First-principles data

1. BiBr3 (P6322), -4.5% biaxial strain in the (0001) plane: GLLB-SC theoretical band-gap energy 3.10 eV
2. WMoS2Se2 (P-6m2), (0001) biaxial strain, ε = +3%: GFN1-xTB (tight binding) mean atomic volume 19.1 Å³ per atom
3. lanthanum chromium germanide LaCrGe3 (P63/mmc), (11-20) biaxial strain, ε = +3%: GGA-PBE magnetic moment 0.29 μB per atom; vs lab value: unstrained LaCrGe3 (hexagonal, P63/mmc): saturation moment per atom 0.25 μB
4. hafnium zirconium nitride HfZrN2 (P-6m2): GGA-PBE mean atomic volume 11.9 Å³ per atom